Computed values

MACE-MPA-0 (machine-learned potential) predicts that ZnFe2S4 [Fd-3m, #227] has a volume of 16.1 Å³ per atom.
PBEsol predicts that Y2ScInN4 [P2/m, #10] (-0.5% isotropic strain within the (010) plane) (remark: without LO-TO splitting) has a top optical phonon of 577 cm⁻¹.
MACE-MPA-0 (machine-learned potential) gives InYO3 [P3m1, #156] a volume of 13.4 Å³ per atom. Measurements on InYO3 (P63cm) find a volume of 13.86 Å³/atom (diffraction).
PBEsol predicts that CrPt2CoO4 [P-1, #2] has a longest distance from Co to its first shell of neighbours of 1.909 Å.
PBEsol predicts that HfVO2S2 [Cmmm] (at 16 GPa) has a net moment of 0.15 μB per atom.
PBEsol predicts that NiPd2Zn [P4/mmm] has a lowest optical phonon at the zone centre (negative if imaginary) of 45.96 cm⁻¹.
r2SCAN+D3(BJ) predicts that NaGaS2 [P-6m2, #187] (at the lattice parameters of InGaS2) has a calculated band gap of 0.00 eV.
PBE+D3(BJ) gives SnPtS4 [C2/m, #12] a density of 5.973 g/cm³, a mean distance to the nearest neighbour of 2.429 Å, a lattice constant a of 12.48 Å, a lattice constant b of 3.618 Å, a lattice constant c of 6.263 Å and a β of the conventional cell of 119.7 °.
PBE predicts that L10 manganese aluminum (at the lattice parameters of MnGa) has a net moment of 1.21 μB per atom.
PBEsol+D3(BJ) predicts that potassium iodide [Fm-3m, #225] has a static permittivity of 4.9. Experimentally, it has a static permittivity of 5.11 (NaCl structure, 300 K, 500 Hz to 20 MHz).
EAM (force field) gives Al [Fm-3m] a volume of 16.4 Å³ per atom. In the lab, it shows a volume of 16.60 Å³/atom (diffraction).
GFN1-xTB (tight binding) gives titanium nitride (+1.8% [110]/[001] shear strain) a lowest optical phonon at the zone centre (negative if imaginary) of 288.3 cm⁻¹.
PBEsol predicts that Ca3SnNb2O9 [P-3m1, #164] has a volume of 14.3 Å³ per atom.
PBEsol predicts that BaSr2Ti3O9 [Cmmm] has a lattice constant a of 5.558 Å, a lattice constant b of 16.65 Å, a lattice constant c of 3.926 Å, a density of 5.486 g/cm³, a mean distance to the nearest neighbour of 2.116 Å and a shortest distance from Ba to its first shell of neighbours of 2.779 Å.
SCAN gives NbZr3O8 [Pmm2, #25] (remark: doubtful: it includes the strain energy of another functional's geometry) an energy of formation of -3.46 eV per atom.
CHGNet 0.3.0 (machine-learned potential) predicts that C15 ThRu2 has a lowest optical phonon at the zone centre (negative if imaginary) of -92.09 cm⁻¹.
PBE gives KLaBiTaO6 [P4mm, #99] a lattice constant a of 4.034 Å, a lattice constant c of 10.20 Å, a density of 6.645 g/cm³ and a mean distance to the nearest neighbour of 2.185 Å.
Stillinger-Weber (force field) gives Zn2Cd4SeTe5 [Pmm2, #25] (+2.4% biaxial strain parallel to (010), zero out-of-plane strain) an energy relative to the unstrained cell of 12.00 meV/atom and a mean in-plane stress, positive in tension of 2.496 GPa.
revTPSS gives PdNi3 [Cmmm, #65] a calculated band gap of 0.00 eV.
HSE06@PBE predicts that a sheet of Sb2Se3 has a calculated smallest direct gap of 1.253 eV.
PBE+D3(BJ) predicts that PtSeTe [P3m1, #156] (uniaxial strain ε = +1% along [1-100]) has a density of states within about 0.2 eV of the Fermi level of 0.337 states/eV per atom, a mean Fermi velocity of 5.413 10⁵ m/s, an energy relative to the unstrained cell of 0.761 meV/atom and a uniaxial stress, positive in tension of 1.164 GPa.
PBEsol predicts that CdGa2GeN4 [I-4, #82] (+1.5% isotropic strain within the (001) plane) has a lattice constant a of 4.660 Å, a lattice constant c of 9.080 Å, a density of 6.408 g/cm³, a mean distance to the nearest neighbour of 1.951 Å, a shortest distance from Ge to its first shell of neighbours of 1.895 Å and a longest distance from Ge to its first shell of neighbours of 1.895 Å.
SevenNet-0 (machine-learned potential) gives pyrochlore Y2Mn2O7 (+2% isotropic strain within the (110) plane) an energy relative to the unstrained cell of 9.105 meV/atom and a mean in-plane stress, positive in tension of 6.146 GPa.
PET-OMat-S (machine-learned potential) predicts that Sc2InAl2N5 [C2/m, #12] has an energy of formation of -1.13 eV per atom.
LDA gives a free-standing 2D crystal of HfVS4 (-0.8% in-plane uniaxial strain perpendicular to the shortest lattice vector) a work function of 5.92 eV.
PBE predicts that HfNb2SnO8 [P-4m2] has a density of 7.227 g/cm³, a mean distance to the nearest neighbour of 2.073 Å, a lattice constant a of 3.545 Å, a lattice constant c of 11.18 Å and a mean distance from the Nb site to its 4 nearest neighbours of 2.009 Å.
MACE-MPA-0 (machine-learned potential) predicts that BaCaTi2O6 [P4/mmm, #123] (uniaxial strain ε = +1.5% along [100]) has an energy relative to the unstrained cell of 1.920 meV/atom and a uniaxial stress, positive in tension of 3.239 GPa.
r2SCAN gives CdInGaSe4 [I-4] (-3% biaxial strain in the (110) plane) a volume of 26.3 Å³ per atom.
PBE gives PbCdS2 [P3m1, #156] (external pressure of 2 GPa) (remark: doubtful) a hole mass (harmonic mean over directions) of 0.756 m_e.
PBE gives WC-type niobium nitride (-0.8% isotropic strain within the (10-10) plane) (remark: without LO-TO splitting) a top optical phonon of 539 cm⁻¹.
PBEsol predicts that Ba2ZrPbO6 [Fm-3m] has an energy of formation of -2.56 eV per atom.
MACE-MPA-0 (machine-learned potential) gives Mg2InAlO5 [P63/mmc] a shear modulus (Hill average) of 55.84 GPa, a Young's modulus (Hill average) of 148.3 GPa, an elastic constant C11 of 217.6 GPa, an elastic constant C12 of 115.7 GPa, an elastic constant C13 of 93.43 GPa and an elastic constant C33 of 257.1 GPa.